DFT results

## Ho2Ir2Be (space group C2/c, #15)
HSE results
remark: 4f levels left out
computed band gap: 0.00 eV

## KLiZrS3 (space group Cmcm, #63)
HSE results
computed band gap: 2.22 eV

## Zn3BeSe4 (space group I-42m)
HSE results
computed band gap: 3.04 eV

## ferroelectric LiTaO3
r²SCAN results
computed band gap: 4.32 eV
lab value: optical gap = 4.64 eV (single crystal, optical absorption)

## MnFeGaO4 (space group Imma, #74)
HSE results
computed band gap: 2.27 eV

## Sr3Ga4O9 (space group P-1)
HSE results
computed band gap: 4.64 eV

## InAlSb2 (space group P-4m2, #115)
G0W0 with spin-orbit coupling results
computed band gap: 1.17 eV

## Ga2Al4O9 (space group C2/m), start: HSE06
GW (G0W0@HSE06) results
computed band gap: 7.24 eV

## La3SnS6 (space group Cmc21)
HSE results
computed band gap: 0.00 eV

## Cs3AlTe3 (space group P21/c, #14)
r²SCAN+rVV10 results
computed band gap: 2.63 eV

## CaThI6 (space group P-31c, #163)
HSE results
computed band gap: 4.01 eV

## rock-salt CaO (space group Fm-3m)
GW (G0W0@r²SCAN) results
computed band gap: 6.45 eV
lab value: band gap = 6.9 eV (direct, optical)

## Cd4Se3S (space group Pmn21)
GW (G0W0@HSE06) results
computed band gap: 2.22 eV

## K2TiS3 (space group C2/c, #15)
HSE results
computed band gap: 2.18 eV

## CuZn2AlSe4 (space group Pmn21, #31)
r²SCAN results
computed band gap: 1.58 eV

## DyIrGe2 (space group Immm, #71)
r²SCAN+rVV10 results
remark: 4f levels left out
computed band gap: 0.00 eV

## PbUO2(SeO3)2 (space group Pmc21, #26)
r²SCANh results
computed band gap: 3.14 eV

## MgHgGe2As4 (space group I-4)
G0W0 with spin-orbit coupling results
computed band gap: 0.64 eV

## antifluorite K2O (space group Fm-3m, #225)
HSE results
computed band gap: 3.15 eV

## DyNbO4 (space group I41/a)
HSE results
remark: 4f levels left out
computed band gap: 5.46 eV
lab value: DyNbO4 (monoclinic fergusonite, C2/c): band gap = 4.93 eV (powder, UV-vis diffuse reflectance)

## LiCd2InTe4 (space group I-42m, #121)
DD-r²SCANH with spin-orbit coupling results
computed band gap: 2.07 eV

## Sb2TeI (space group R-3m, #166), start: HSE06
G0W0@HSE06 with spin-orbit coupling results
computed band gap: 0.39 eV

## Ba6ZrO8 (space group Fm-3m, #225)
GW (G0W0@r²SCAN) results
computed band gap: 4.41 eV

## AgGaAl4S8 (space group P-42m, #111)
HSE06 with spin-orbit coupling results
computed band gap: 3.00 eV